DFT results

1. Sn<sub>4</sub>TiGe<sub>3</sub>O<sub>12</sub> (space group R-3): r²SCAN ΔH<sub>f</sub> -1.88 eV/atom
2. Ni<sub>2</sub>Sr<sub>3</sub>O<sub>6</sub> (space group R-3c): r²SCAN ΔH<sub>f</sub> -2.21 eV/atom
3. NiMgO<sub>2</sub> (space group R-3m): HSE ΔH<sub>f</sub> -2.15 eV/atom
4. PaCsAsP (space group R-3m): r²SCAN ΔH<sub>f</sub> -1.02 eV/atom
5. Pd<sub>10</sub>NiBi<sub>5</sub>Te<sub>7</sub> (space group P3m1): r²SCAN ΔH<sub>f</sub> -0.32 eV/atom
6. Cd<sub>2</sub>O<sub>5</sub>S (space group C2/c): r²SCAN ΔH<sub>f</sub> -1.43 eV/atom
7. neodymium hexaboride (space group Pm-3m): r²SCAN ΔH<sub>f</sub> -0.55 eV/atom; vs experiment: formation enthalpy = -327 kJ/mol (at 298 K)
8. Bi<sub>4</sub>AgTe<sub>3</sub> (space group R-3m): r2SCAN+D4 ΔH<sub>f</sub> -0.08 eV/atom
9. CdTi<sub>2</sub>N (space group P-3m1): r²SCAN ΔH<sub>f</sub> -1.10 eV/atom
10. kesterite-type copper zinc tin sulphide: r²SCAN ΔH<sub>f</sub> -0.57 eV/atom; vs experiment: formation enthalpy = -467.6 kJ/mol
11. Tm2Ni3Si5 (space group Ibam): r²SCAN ΔH<sub>f</sub> -0.81 eV/atom
12. Ta<sub>3</sub>Sc<sub>6</sub>C<sub>8</sub>Br (space group P-3m1): r²SCAN ΔH<sub>f</sub> -0.77 eV/atom
13. Cu5TaO6 (space group C2/m): r2SCAN+U+rVV10 ΔH<sub>f</sub> -1.36 eV/atom
14. Al<sub>4</sub>Ca<sub>7</sub>Ge<sub>6</sub> (space group C2/m): r²SCAN ΔH<sub>f</sub> -0.60 eV/atom
15. Zr<sub>5</sub>Ge<sub>4</sub> (space group R3): r²SCAN ΔH<sub>f</sub> -0.78 eV/atom
16. ReAgSr<sub>2</sub>O<sub>6</sub> (space group P2<sub>1</sub>/c): r²SCAN ΔH<sub>f</sub> -2.21 eV/atom
17. La<sub>2</sub>Ca<sub>3</sub>Si<sub>4</sub>B<sub>4</sub>O<sub>20</sub> (space group P-1): HSE ΔH<sub>f</sub> -3.02 eV/atom
18. Zn<sub>2</sub>Pt<sub>5</sub>Hf (space group I4/mmm): r²SCAN ΔH<sub>f</sub> -0.86 eV/atom
19. ZnTeO4 (space group P2/c): GGA-PBEsol ΔH<sub>f</sub> -1.16 eV/atom
20. SrSnSi5N8 (space group Pmn21): HSE ΔH<sub>f</sub> -1.06 eV/atom
21. Ti4GaC3Te (space group R3m): r²SCAN ΔH<sub>f</sub> -0.76 eV/atom
22. Au<sub>4</sub>Y<sub>4</sub>Ba (space group Immm): r²SCAN ΔH<sub>f</sub> -0.78 eV/atom
23. MgCoCrO₄ (space group Imma, orthorhombic): r²SCAN ΔH<sub>f</sub> -2.22 eV/atom
24. SnAlAgSe<sub>4</sub> (space group I-4): HSE ΔH<sub>f</sub> -0.61 eV/atom